formula  symmetry  experiment  functional  remark  result
La2Ni7  R-3m  La2Ni7 (P63/mmc): volume = 15.12 Å³/atom (diffraction)  r2SCAN  -  volume per atom 14.7 Å^3/atom
ordered Ba₀.₅Sr₁.₅SnO₄  No. 38  -  PBEsol+D3  doubtful  harmonic mean of the directional hole effective masses 1.388 m₀